Calculated properties

At the r2SCAN+rVV10 level, r-BN (R3m) (at 4 GPa) shows an atomic volume of 8 A^3/atom. In the lab, BN (F-43m) at ambient pressure shows a volume of 5.91 Å³/atom (diffraction).

At the rSCAN level, RbLiSe (P4/nmm) shows a calculated E$_g$^dir of 2.959 eV.

At the PBEsol+D3(BJ) level, CuSn (P2/m) shows a calculated bandgap energy of 0.0 eV.

At the HSEsol level, Ca$_2$SnPb$_3$Te$_6$ (C2) shows a calculated bandgap energy of 1.3 eV.

According to revTPSS, V$_2$MoFe (Fm$\bar{3}$m) (on the lattice of V2CrFe) has a density of states within about 0.2 eV of the Fermi energy of 0.438 states/eV per atom and a largest atomic spin magnetic moment of 0.000 Bohr magnetons.

At the vdW-DF-C09 level, CdHgZnSe$_3$ (Cc) (remark: doubtful: it includes the strain energy of another functional's geometry) shows an enthalpy of formation of -0.4 eV/atom.

At the MACE-MPA-0 (machine-learned potential) level, BaSrIrNiO6 (F-43m) shows a Hill-averaged shear modulus G$_H$ of 61.34 GPa, an E$_{VRH}$ of 158.8 GPa, a maximum zone-centre vibrational frequency of the computational cell of 717.5 1/cm, a ν$_H$ of 0.295, a polycrystalline longitudinal elastic wave velocity v$_l$ of 5.407 km/s and a transverse elastic wave velocity in the polycrystal of 2.917 km/s.

According to HSE06 hybrid DFT, ZrGeO$_4$ (Cmmm) (-2.25% biaxial strain in the (010) plane, other dimensions held) has a calculated bandgap energy of 3.3 eV.

At the r2SCAN meta-GGA level, Sr4Pd4SbAs3 (Imm2) shows an atomic volume of 25 A^3/atom.

According to HSE06 hybrid DFT, NbV2Zn3 (C2/m) has an enthalpy of formation of 0.0 eV/atom.

According to GGA-PBEsol, BaMn2BiAs (I4mm) (remark: not the ground state; without LO-TO splitting) has a highest-frequency Γ mode without LO–TO splitting of 274 1/cm.

According to DFT-LDA, KInMo$_2$O$_8$ (P$\bar{3}$m1) has an average electronic part of the relative permittivity of 3.107, a static refractive index n(0) averaged over directions of 1.763 and a birefringence Δn (n$_e$ − n$_o$) of -0.063.

At the r2SCAN meta-GGA level, Sc$_2$InAlN$_4$ (Pm) (+2% uniaxial strain along [010]) shows a lowest ω$_{opt}$(Γ) (< 0 if imaginary) of 122.4 1/cm, an average electronic part of the relative permittivity of 5.922 and a static refractive index n(0) averaged over directions of 2.434.

According to r2SCAN+D3(BJ), LiBiOSe (P4/nmm) (-2.25% biaxial strain in the (001) plane, other dimensions held) has a lowest ω$_{opt}$(Γ) (< 0 if imaginary) of 64.56 1/cm, an average electronic part of the relative permittivity of 7.670, a static refractive index n(0) averaged over directions of 2.769 and a birefringence Δn (n$_e$ − n$_o$) of -0.278.

According to GGA-PBEsol, CsSiO6I (P312) has an atomic volume of 16 A^3/atom.

According to PET-MAD-S 1.6+D3(BJ) (machine-learned potential), MgZn3Se4 (R3m) has an atomic volume of 23 A^3/atom.